With PBE+D3(BJ), we obtain for LiBO2 (lithium metaborate) (space group I-42d) (uniaxially strained by -1.5% along [001]) an average volume per atom of 7.2 Å³/atom. As measured, unstrained LiBO2 (P21/c) has a volume of 9.26 Å³/atom (diffraction). With Stillinger-Weber (force field), we obtain for CdZn3S2Te2 (space group Cmm2) an average volume per atom of 25.3 Å³/atom. Calculations on CoCuAl2 (space group P4/mmm) with LDA yield an average volume per atom of 11.7 Å³/atom. Calculations on ZrTaAlC (space group P-3m1) with LDA yield an average volume per atom of 15.2 Å³/atom.